First-principles data

Calculations on CdO in Fm-3m with DFT-PBEsol (remark: doubtful) yield a shear modulus (Hill average) of 52.57 GPa, a Young's modulus (Hill average) of 140.6 GPa, an elastic constant C11 of 220.2 GPa, an elastic constant C12 of 105.2 GPa, an elastic constant C44 of 49.55 GPa and a Poisson's ratio (Hill average) of 0.337.

Calculations on a sheet of Sb4S3Se3 in P2/m (1 layer) with DFT (LDA) yield a mean electron mass of 0.14 m_e.

When bulk CdTe (β, F-43m) is measured, the band gap is 1.44 eV (300 K). With DFT-HSE06, we obtain for the (110) zinc-blende cadmium(II) telluride surface in F4̄3m (6.8 Å thick film) a calculated band gap of 2.29 eV.

With optB88-vdW, we obtain for the (110) CsCl-type iron rhodium surface (4.3 Å thick film) a work function of 4.74 eV.

With SevenNet-l3i5 (machine-learned potential), we obtain for BaO₁₀Pb₃S₂ in Cm an energy of formation of -1.66 eV/atom.

With PBE+D3, we obtain for SnSiGe2 in R3m (remark: doubtful: it includes the strain energy of another functional's geometry) an energy of formation of 0.10 eV/atom.

Calculations on the (010) surface of SiSn in Cm (6.3 Å film, hydrogen-capped) with DFT-PBEsol yield a distance between the film's outermost nuclei other than H of 4.345 Å and a shortest distance between two atoms other than H of 2.341 Å.

With HSE06@PBE, we obtain for a thin (110)-oriented layer of Si₂N₂O (disilicon dinitride oxide) (about 9 Å thick, with antimony in place of the outermost nitrogen) a calculated band gap of 1.20 eV.

Calculations on the (001) surface of orthorhombic NiGe in Pnma (11.7 Å film) with MACE-MPA-0 (machine-learned potential) yield a surface energy of 1.24 J/m2.

Measurements on GdN (Fm-3m) find an ordered moment of 7 μB (film, 79.4 nm, for Gd, SQUID saturation magnetisation). With DFT-PBE, we obtain for rock-salt gadolinium mononitride a density of states within about 0.2 eV of the Fermi level of 0.053 states/eV per atom, a spin polarisation near the Fermi level of 81.92 % and a largest spin moment on one atom of 6.940 μB.

With rev-vdW-DF2, we obtain for a freestanding sheet of VSe₂ (vanadium(IV) selenide) in P3̄m1 (2-layer-thick film) (remark: not the ground state) a net moment of 0.08 μB/atom.

Calculations on Nb substituting for Ta in Hf2TaWC3 in R3m (1 in 4) with DFT-r2SCAN yield a density of states within about 0.4 eV of the Fermi level of 0.436 states/eV per atom.